Simulation summary

crystal & space group & expt. & theory & remark & result \\
\hline
Ni$_4$Co$_3$Mo & I4/mmm & - & r2SCAN & - & calculated band gap 0.00 eV \\
AlPdRhSc & F-43m & - & r2SCAN & - & mean Bader charge (Sc) 1.61 e; mean Bader charge (Rh) -1.69 e; mean Bader charge (Pd) -1.38 e; mean Bader charge (Al) 1.46 e \\
Au$_4$AgBa & F-43m & - & r2SCAN & - & mean Bader charge (Ba) 1.32 e; mean Bader charge (Ag) 0.01 e; mean Bader charge (Au) -0.33 e \\
Cu$_2$Pd$_5$Ta & I4/mmm & - & r2SCAN & - & bulk modulus 194 GPa \\
CoNbSi & Pnma & - & r2SCAN & - & interband ε2 (0.5 eV) 36; interband ε2 (0.75 eV) 35; interband ε2 (1 eV) 38; interband ε2 (1.25 eV) 44; interband ε2 (1.5 eV) 33; interband ε2 (2 eV) 26 \\
Bi$_2$RbBr$_7$ & P-1 & - & r2SCAN+rVV10 & - & hole mass (at 23° from [110]) 3.9 m_e; hole mass (at 12° from [1−10]) 4.5 m_e; hole mass (at 13° from the normal to the ab plane) 6.8 m_e \\
hafnium(IV) iodide & C2/c & - & r2SCAN with spin–orbit coupling & - & valence spin splitting 0.00 meV; valence spin splitting coefficient α 0.00 eV Å; conduction spin splitting 0.00 meV; conduction spin splitting coefficient α 0.00 eV Å \\
Ba7Al4Si9 & Fmm2 & - & r2SCAN & - & volume 28.2 Å³ per atom \\
Fe$_5$Sc & F-43m & - & r2SCAN & - & magnetisation 1.68 T; spin polarisation at Fermi level 25 % \\
Li$_6$PS$_5$I & Cc & Li6PS5I (F-43m): band gap 3.91 eV (powder, UV-vis diffuse reflectance) & HSE06 & - & calculated band gap 3.42 eV \\
Ga$_2$Cu$_4$La$_3$ & C2/m & - & r2SCAN & - & nearest neighbours (Cu–Ga) 2.47 Å; nearest neighbours (La–Cu) 2.96 Å \\
Al$_2$Ba$_3$Te$_6$ & C2/c & - & r2SCAN+rVV10 & - & electrons per atom (filled shells, Ba 5p) 6.0; band centre from the valence band top (filled shells, Ba 5p) -13.19 eV; electrons per atom (filled shells, Al 3p) 1.9; electrons per atom (filled shells, Te 5s) 1.8; band centre from the valence band top (filled shells, Te 5s) -10.29 eV; electrons per atom (filled shells, Te 5p) 4.9 \\
Ag3(AsO4)2 & P21/c & - & r2SCAN & - & electrons per atom (filled shells, Ag 4d) 9.4; band centre from the valence band top (filled shells, Ag 4d) -2.95 eV; electrons per atom (filled shells, As 4s) 0.5; band centre from the valence band top (filled shells, As 4s) -9.24 eV; electrons per atom (filled shells, As 4p) 1.2; band centre from the valence band top (filled shells, As 4p) -5.38 eV \\
SnLa$_3$Sb & Cmmm & - & r2SCAN+rVV10 & - & field gradient Vzz (Sn) -7.72 ×10²¹ V/m²; field gradient's asymmetry (Sn) 0.98; field gradient Vzz (Sb) -6.07 ×10²¹ V/m²; field gradient's asymmetry (Sb) 0.12; quadrupole coupling size (Sb) 79.8 MHz; highest NQR line (Sb) 23.9 MHz \\
CoPm$_6$Cl$_{10}$ & P-1 & - & r2SCAN+rVV10 & 4f levels left out & energy above hull 0.0 meV/atom; density 4.37 g/cm³; net moment without 4f moments 0.00 μB per formula unit \\
ULaSe$_4$ & C2/m & - & r2SCAN+rVV10 shifted to the HSE06 gap & - & calculated onset above band gap 0.13 eV; onset of direct absorption at 10 per μm 2.21 eV; direct absorption at 589 nm 7.0 per μm; efficiency of an ideal solar cell 0.5 μm thick by direct absorption 24.2 % \\
AgPuF5 & C2/c & - & r2SCAN shifted to the HSE06 gap & - & onset of direct absorption at 1 per μm 2.94 eV; calculated onset above band gap 0.06 eV; onset of direct absorption at 10 per μm 3.18 eV; direct absorption at 589 nm 0.00 per μm; efficiency of an ideal solar cell 0.5 μm thick by direct absorption 5.3 % \\
ordered Hg$_{0.5}$Zn$_{0.5}$Se$_{0.5}$S$_{0.5}$ & R3m & - & r2SCAN with spin–orbit coupling & - & valence spin splitting 11 meV; valence spin splitting coefficient α 0.14 eV Å; conduction spin splitting 0.00 meV; conduction spin splitting coefficient α 0.23 eV Å \\
Al$_2$Au$_3$Cu$_2$ & C2/m & - & r2SCAN & - & mean Bader basin volume (Cu) 14.4 Å³; mean Bader basin volume (Au) 21.1 Å³; mean Bader basin volume (Al) 7.2 Å³ \\
SnZr$_3$N$_2$ & P6$_3$/mmc & - & r2SCAN & - & electrons per atom (filled shells, Zr 4d) 2.7; band centre from the Fermi level (filled shells, Zr 4d) -3.28 eV; electrons per atom (filled shells, Sn 5s) 1.4; band centre from the Fermi level (filled shells, Sn 5s) -7.94 eV; electrons per atom (filled shells, Sn 5p) 2.7; band centre from the Fermi level (filled shells, Sn 5p) -3.57 eV \\
CsN$_3$S$_2$O$_4$ & P2$_1$/c & - & r2SCAN shifted to the HSE06 gap & - & refractive index at 589 nm (at 20° from c) 1.64; refractive index at 589 nm (along b) 1.91; refractive index at 589 nm (at 40° from a) 1.99 \\
VRbI$_3$ & P6$_3$cm & - & r2SCAN with spin–orbit coupling & - & magnetic anisotropy constant -0.21 MJ/m³; magnetic anisotropy energy -0.24 meV per magnetic atom \\
In$_2$Mg$_6$N & P4/mmm & - & r2SCAN & - & plasma frequency 5.10 eV; rms Fermi velocity 8.07 ×10⁵ m/s; resistivity times mean free path 16.0 ×10⁻¹⁶ Ω m²; lowest plasma frequency 4.78 eV; highest plasma frequency 5.25 eV; resistivity times mean free path along best axis 15.5 ×10⁻¹⁶ Ω m² \\
Ni$_3$Se$_4$O$_{10}$Cl$_2$ & C2/m & - & r2SCAN+U shifted to the HSE06 gap & - & onset of direct absorption at 1 per μm 4.85 eV; calculated onset above band gap 0.31 eV; onset of direct absorption at 10 per μm 5.21 eV; direct absorption at 589 nm 0.00 per μm; efficiency of an ideal solar cell 0.5 μm thick by direct absorption 0.0 % \\
HfDy$_2$S$_5$ & Pnma & - & r2SCAN & - & field gradient Vzz (Hf) -10.9 ×10²¹ V/m²; field gradient's asymmetry (Hf) 0.75; quadrupole coupling size (Hf) 885 MHz; highest NQR line (Hf) 178 MHz \\
BaPtGeSi2 & I4mm & - & r2SCAN & - & electrons per atom (filled shells, Ba 5p) 5.9; band centre from the Fermi level (filled shells, Ba 5p) -13.24 eV; electrons per atom (filled shells, Pt 5d) 9.0; band centre from the Fermi level (filled shells, Pt 5d) -4.14 eV; electrons per atom (filled shells, Ge 4s) 1.5; band centre from the Fermi level (filled shells, Ge 4s) -8.45 eV \\
CaCuSbSe3 & P21/m & - & r2SCAN & - & shear modulus 21.0 GPa; Young's modulus 54.7 GPa; Poisson ratio 0.30; density 5.26 g/cm³; hydrostatic bulk modulus 44.2 GPa; universal anisotropy index 1.2 \\
Sc4PdPt2 & R-3m & - & r2SCAN & - & states at the Fermi level per eV per atom of its element (Sc 3d) 0.53; states at the Fermi level per eV per atom of its element (Pd 4d) 0.23; states at the Fermi level per eV per atom of its element (Pt 5d) 0.099 \\
Hf4Ir7Ga6 & Im-3m & - & r2SCAN & - & nearest neighbours (Ir–Ga) 2.50 Å; nearest neighbours (Hf–Ir) 2.88 Å \\
PrHSe$_2$O$_6$ & Pca2$_1$ & - & r2SCAN+rVV10 & - & electrons per atom (filled shells, Pr 5d) 1.1; band centre from the valence band top (filled shells, Pr 5d) -3.20 eV; electrons per atom (filled shells, H 1s) 0.3; band centre from the valence band top (filled shells, H 1s) -7.28 eV; electrons per atom (filled shells, Se 4p) 2.1; band centre from the valence band top (filled shells, Se 4p) -4.77 eV \\
Sc$_2$MgS$_3$ & P-3m1 & - & r2SCAN & - & states at the Fermi level 0.35 per eV per atom \\
C5H6ClCrNO3 & Cc & - & r2SCAN+rVV10 shifted to the HSE06 gap & - & refractive index at long wavelengths 1.85; electronic permittivity 3.42; refractive index at 589 nm 1.91; birefringence at long wavelengths 0.238; birefringence at 589 nm 0.257; Abbe number 19 \\